hexagonal CaMg₆Y [P-6m2, hexagonal] was studied in PBEsol, where its frequency of the lowest Γ-point optical mode (negative values denote imaginary frequencies) equals 65.18 cm⁻¹, its phonon-induced electrical resistivity parallel to the basal plane at 300 K equals 23.75 uOhm cm, its phonon contribution to the c-axis resistivity at 300 K equals 27.89 uOhm cm, its λ equals 0.334 and its mean free path le of conduction electrons at 300 K equals 6.492 nm. Within PBEsol, rhombohedral Cl₂CuK [R-3m, rhombohedral] is found to have a static relative permittivity of 3.5. Within r2SCAN, monoclinic CMo₂NTa₂ [Pm, monoclinic] is found to have a ρ(300 K) of 22.9 uOhm cm. As measured, unstrained La2O3 (P-3m1) has a band gap of 5.4 eV. Within HSE06, hexagonal La2O3 [P-3m1] (-1% uniaxial strain along [1-100]) is found to have a computed band gap of 5.26 eV. monoclinic HfInMgZr [P2/m, monoclinic] was studied in HSE06, where its computed band gap equals 0.00 eV. Within PBEsol, tetragonal AlGaRu₃W [I4/mmm, tetragonal] is found to have an enthalpy of formation of -0.36 eV per atom. Within MACE-MPA-0 (machine-learned potential), rhombohedral ordered TiPtGe₀.₅Si₀.₅ [R3m, rhombohedral] (-2% biaxial strain in the (0001) plane) is found to have a strain energy per atom of 11.85 meV/atom and an average of the two in-plane principal stresses (tension taken as positive) of -5.443 GPa. orthorhombic ordered Mg₀.₇₅Zn₀.₂₅S [Cmmm, orthorhombic] was studied in PET-OMat-S (machine-learned potential), where its lattice thermal conductivity (κxx + κyy + κzz)/3 at 300 K equals 2.194 W/(m K) and its mean κ_lat of the monoisotopic crystal at T = 300 K equals 2.211 W/(m K). Within r²SCAN+D3(BJ), rhombohedral N₂Sc₂Zr [R-3m, rhombohedral] is found to have an average DOS within approximately ±0.2 eV of the Fermi level of 0.481 states/eV per atom. Cd3ZnS3Te [R3m] was studied in HSE06 (remark: without LO-TO splitting), where its highest optical phonon frequency at Γ equals 272 cm⁻¹. Within r²SCAN+D3(BJ), tetragonal AgH₄MoNO₄ [I-4, tetragonal] is found to have an enthalpy of formation of -1.00 eV per atom. Experimentally, unstrained Cd0.75Zn0.25O (alloy, Fm-3m) has an optical gap of 2.8 eV. Within r²SCAN+D3(BJ)-ATM, cubic ordered Cd₀.₇₅Zn₀.₂₅O [P-43m, cubic] (-0.5% biaxial strain in the (110) plane) is found to have a computed direct gap Eg,dir of 0.191 eV.